First-principles data

Crystal  Symmetry  System  Functional  Remark  Atomic volume [Å³/atom]  experimental value
orthorhombic Pb2ZnSSe2  Imm2  -  PET-MAD-S 1.6 (machine-learned potential)  -  24.8  -
K4SeSO6  P3m1  -  r²SCAN  -  18.4  -
α-nitrogen (N)  -  under 2 GPa pressure  r²SCAN+D3(BJ)  doubtful: two programs disagree under rVV10  16.4  -
monoclinic PbZn3TeSe3  Pm  -  r²SCAN  -  27.0  -
GeSe2  P-3m1  -  MACE-MPA-0 (machine-learned potential)  -  24.4  -
In3Te4  R-3m  +1.5% uniaxial strain along [1-100]  HSE06+D3(BJ)  -  29.2  -
SrGa2H6  R3m  -  r²SCAN+D3(BJ)  -  14.7  -
orthorhombic Y2Mn2FeCoGe4  C222  -  r²SCAN  -  17.1  -
tetragonal copper indium aluminum sulfide (Cu2InAlS4)  I-42m  -  PET-OMAD-S (machine-learned potential)  -  19.3  -
triclinic HfTiS2Se2  P1  -  rVV10  -  22.7  -
hexagonal Ta4SnC2P  P-6m2  -  GGA-PBEsol  -  14.3  -
monoclinic potassium thorium gold telluride (K2ThAu2Te4)  C2/m  -  GGA-PBEsol  -  33.1  -
trigonal La-Au-Ag-Al compound LaAu2AgAl2  P-3m1  -  SevenNet-l3i5 (machine-learned potential)  -  20.8  -
orthorhombic nickel monosilicide  Pnma  ε_[100] = -2%, uniaxial  SevenNet-l3i5 (machine-learned potential)  -  12.2  unstrained NiSi (Pnma): volume = 12.09 Å³/atom (diffraction)
tetragonal indium aluminum phosphide (InAl3P4)  P-4m2  under 0.5 GPa pressure  PET-OMat-S+D3(BJ) (machine-learned potential)  -  21.3  -
Mg5OSe4  I-4m2  -  HSE06  -  22.1  -
cubic Pt2GeSi  Fm-3m  -  GGA-PBEsol  -  14.8  -
monoclinic tin titanium selenide (Sn2TiSe6)  C2/m  -  rVV10  -  26.1  -
tetragonal Lu-Ti-Al compound LuTiAl6  P4/mmm  -  GGA-PBEsol  -  16.6  -
trigonal magnesium cadmium selenide (MgCd2Se3)  P3m1  -  r²SCAN+D3(BJ)-ATM  -  27.6  -
trigonal BaCa2SrTaNbO9  P3m1  -  r²SCAN  -  15.7  -
zinc-blende BeS  F-43m  -3% biaxial strain in the (001) plane  PET-OMat-S (machine-learned potential)  -  14.0  -
YZrSnC  P63mc  -  MACE-MPA-0 (machine-learned potential)  -  19.9  -
antiperovskite La3InC  -  -  r²SCAN  -  29.0  -
monoclinic CdZn3S3Te  Cm  ε_[100] = -1.5%, uniaxial  WC  -  22.9  -
Cu3AsSe3S  R3m  at 2 GPa  GGA-PBEsol  -  19.7  -
WMo3N4  P3m1  -  r²SCAN  -  11.7  -
tetragonal Sr-Ca-Ga compound SrCa3Ga2  P4mm  -  r²SCAN+SOC  -  31.8  -
orthorhombic magnesium cadmium oxide (Mg3CdO4)  Cmmm  under 5 GPa pressure  AM05  -  10.2  -
monoclinic hafnium zirconium oxide (HfZr3O8)  Pm  -  r²SCAN  -  10.1  -
Ga3AlP2As2  R3m  -  r²SCAN  -  21.5  -
monoclinic ScBr2Cl  C2/m  -  PET-OMat-S+D3(BJ) (machine-learned potential)  -  29.1  -